DFT results

Crystal & Symmetry & System & experiment & Theory & Remark & Work function φ [eV] \\
\hline
NiCu2 & C2/m & (100) face, film 7.6 angstroms in thickness & - & DFT-PBE & - & 4.36 \\
YCBr & - & point defect N_C in a sheet, dopant: N, 25% & - & DFT (LDA) & doubtful & 4.75 \\
NbSe2 & P6_3/mmc & ultrathin sheet, thickness of 3 layers & NbSe2 (P63/mmc): work function = 5.9 eV & PBE+D3(BJ) & - & 5.56 \\
W2MoSi6 & Immm & (001) surface, 14.5 Å film & - & DFT-PBE & - & 4.93 \\
beta-Sn & I4_1/amd & (100) face, film 8.7 angstroms in thickness & work function = 4.4 eV ((100) face) & PBE+SOC & - & 4.08 \\
PtTe & R-3m & ultrathin sheet, thickness of 3 layers & - & PBE+D3(BJ) & - & 4.52 \\
CoNiAl2 & Pmm2 & (110) face, film 4.3 angstroms in thickness & - & DFT-PBE & - & 4.55 \\
C40 CrSi2 & P6222 & (0001) surface, 10.5 Å film & CrSi2 (C40, P6222): work function = 3.9 eV & DFT-PBEsol & - & 4.33 \\
Au & - & (111)-oriented slab, t ≈ 12 Å, outermost Au atoms replaced with Pd & - & DFT-PBEsol & - & 5.33 \\
Y3C2Br & P-3m1 & (11-20) face, film 3.6 angstroms in thickness & - & DFT (LDA) & - & 2.47 \\
PdAuSn8 & C222 & (100) face, film 13.2 angstroms in thickness & - & DFT-PBE & - & 4.16 \\
ZrS & P4/nmm & (001) face, film 16.1 angstroms in thickness & - & DFT (LDA) & - & 3.62 \\
Sr4Bi2O & I4/mmm & (100) face, film 7.6 angstroms in thickness & - & DFT-PBEsol & - & 2.38 \\
TaWN2 & P-6m2 & (11-20) face, film 5.8 angstroms in thickness & - & DFT-PBE & - & 4.48 \\
CuSnO2 & P4mm & sheet, 3 layers & - & rev-vdW-DF2 & doubtful & 5.44 \\
ThGe2 & - & (001) film, about 10 Å thick, with Zr for the outermost Th & - & HSEsol & - & 4.30 \\
NbReSi & P-62m & (10-10) face, film 17.9 angstroms in thickness & - & DFT-r2SCAN & - & 4.50 \\
MoS2 & - & Br substituting for S in a sheet, 1 in 24 & - & DFT-PBEsol & doubtful & 4.15 \\
TaIrTe4 & Pmn21 & sheet, 2 layers & - & PBE+D3(BJ) & - & 4.32 \\
CaPd2Ge2 & I4/mmm & (100) face, film 6.4 angstroms in thickness & - & DFT-PBEsol & - & 3.99 \\
B2 NiAl & - & (110) face, film 14.3 angstroms in thickness & work function = 4.81 eV (CsCl structure (B2), (110) face, photoemission low-energy cutoff) & DFT-PBEsol & - & 4.84 \\
ZrVSi & P4/nmm & (100) surface, 5.5 Å film & - & DFT-PBE & - & 3.92 \\
NiZnAl4 & I422 & (100) face, film 12.1 angstroms in thickness & - & DFT (LDA) & - & 4.43 \\
Ru & - & (111)-oriented slab, t ≈ 13 Å, outermost Ru atoms replaced with Rh & - & DFT-PBEsol & - & 4.94 \\